Computed values

Compound	Symmetry	Case	Method	Remark	Result	lab value
Li2SO4	I-42m	-	r²SCAN	-	volume 11 Å³ per atom	Li2SO4 (P21/c): volume = 11.70 Å³/atom (diffraction)
Na3LuI6	C2	-	HSE	-	computed band gap 4.5 eV	-
ordered Ga0.5Al0.5Se	P-3m1	-	HSE06+D3	-	magnetic moment 0.0 μB per atom	-
InNdTe4	P4/nbm	-	r2SCAN+rVV10	4f moments left out	magnetic moment 0.0 μB per atom	-
HfBa2SiO6	Fm-3m	-	r²SCAN	-	density 7.71 g/cm³; energy above competing phases 165 meV/atom; cohesive energy 6.50 eV/atom	-
RhBaGe	Pnma	(101) surface	r²SCAN	-	work function 1.8 eV	-
HO–Si–Si(O)–CH3 surface dimer under +1% strain	-	-	Quantum ESPRESSO (PBE, equivalent core)	-	O 1s shift -0.08 eV; Si 2p shift of the left atom 0.73 eV; Si 2p shift of the right atom 0.60 eV	-
Ir3Co5P4	P-42m	(001) surface	RPBE	-	adsorption energy of N by RPBE -0.23 eV; adsorption energy of O by RPBE 0.26 eV; adsorption energy of N less that of O by RPBE -0.50 eV	-
orthorhombic HfCaO3	-	-	r2SCAN+rVV10	-	magnetic moment 0.0 μB per atom	-
Sn2Cu2Ni2K	R-3m	-	r²SCAN	the magnetic order is undecided	largest atomic moment 0.14 μB; magnetisation 0.03 T; size of the spin polarisation at Fermi level 1 %; lead of parallel spins over the best other order 2 meV per magnetic atom	-
Al6ThHo	P-6m2	-	r²SCAN	-	volume 20 Å³ per atom	-
matlockite (PbClF)	P4/nmm	(001) surface	r2SCAN+rVV10	-	ionization energy 7.6 eV	-
TaCu3Po2Te2	Cmm2	-	HSE	-	computed band gap 1.4 eV	-
Tb2CH2	P-3m1	-	r²SCAN	4f moments left out	magnetic moment 0.0 μB per atom	-
B20 RuGe	-	(100) surface	r2SCAN+rVV10	-	work function 4.7 eV	-
cubic Ti2C	-	-	r²SCAN	-	volume 13 Å³ per atom	-
Si3Ge on silicon strained by +1% in the presence of gallium–antimony pairs	-	-	GGA-PBEsol	-	size of the barrier's strain 0.108 %	-
Pb4SF6	P-43m	-	r²SCAN	-	magnetic moment 0.0 μB per atom	-
high-temperature monoclinic BiPO4	-	-	r²SCAN	-	volume 14 Å³ per atom	volume = 13.44 Å³/atom (diffraction)
TiS2O8	P-3	-	r2SCAN+D4	-	magnetic moment 0.0 μB per atom	-
YAcS2	R-3m	-	PBEsol, harmonic	-	lowest optical phonon at Γ (negative if imaginary) by PBEsol 67 cm⁻¹; highest phonon at Γ without the LO shift by PBEsol 280 cm⁻¹; lowest phonon among the waves that double the cell (negative if imaginary) by PBEsol 35 cm⁻¹; most imaginary phonon (negative, or 0 if there is none) by PBEsol 0 cm⁻¹; top of the phonon spectrum by PBEsol 281 cm⁻¹; mean phonon frequency by PBEsol 179 cm⁻¹	-
Be2SiAs2I2	P-4m2	-	HSE06+D3	-	computed least direct gap 1.77 eV; density 4.68 g/cm³; energy above competing phases 21 meV/atom	-
Cr5Ge3	I4/mcm	-	r²SCAN	-	volume 15 Å³ per atom	-
Rb2CaHf11N16	P2/m	-	HSE	-	computed band gap 0.8 eV	-
BiPdLa	P6_3mc	(10-13) surface	r2SCAN+rVV10	-	surface energy 1.1 J/m²	-
β-WSnO4	-	-	r²SCAN	-	magnetic moment 0.0 μB per atom	-
CuAlSnTe4	I-4	-	r2SCAN+rVV10	-	formation energy -0.3 eV per atom	-
Si: silicon with 1 Sb added and 3 Si removed, in charge state +1, structure ad3db3	-	-	our DFT code (PBEsol)	-	energy from the start 0.51 eV	-
Ta4ZrB10	Cmmm	-	r²SCAN	-	computed band gap 0.0 eV	-
PbRh3B	Pm-3m	compare: mixture	RPBE	-	volume in RPBE 15.02 Å³ per atom; formation energy in RPBE -0.190 eV per atom	-
SrPd	Pm-3m	(110) surface	GGA-PBE	-	work function 2.8 eV	-
NbC/13 ML AlN/GaN at −2.2% strain with In in channel monolayer 2	-	-	GGA-PBEsol	planes in order from the GaN	sheet density 23.5 10¹²/cm²; mean barrier height 2.10 eV; least buckling of a nitride plane 0.59 Å; depth of the electron gas 3.59 Å; subband splitting 1.05 eV	-